strontium fluoride, (110)-oriented slab, about 8 Å thick, with Ba for the outermost Sr; PBE; VBM depth below vacuum 6.11 eV
PbF2 (Fm-3m), (111) surface, 10.2 Å film; optB88-vdW (remark: doubtful: the cell isn't fully relaxed); VBM depth below vacuum 6.81 eV
WSSe (P3̄m1, trigonal), two-dimensional crystal, 1 layer; LDA (remark: doubtful); VBM depth below vacuum 5.32 eV
Na₃Cl₂I (P3̄m1, trigonal), (101̄0) face, 11.0 Å film; PBE; VBM depth below vacuum 5.73 eV
4H-SnS2 (P63mc), sheet, 4 layers; HSE06; VBM depth below vacuum 7.29 eV; vs experimental value: SnS2 (P-3m1): ionisation energy 6.44 eV (single crystal, 300 K, slight surface contamination, possible band bending, XPS)
Hf₂ZrS₃Se₃ (Cm, monoclinic), two-dimensional crystal, 3 layers; PBE+D3(BJ); VBM depth below vacuum 5.68 eV
tungsten disulfide (P6₃/mmc, hexagonal), two-dimensional crystal, 2 layers; PBE+D3(BJ); VBM depth below vacuum 5.25 eV; vs experimental value: WS2 (R3m): ionisation energy 5.74 eV (film, 1 layer)
ZrSn₃Se₈ (P3̄m1, trigonal), two-dimensional crystal, 2 layers; LDA; VBM depth below vacuum 6.19 eV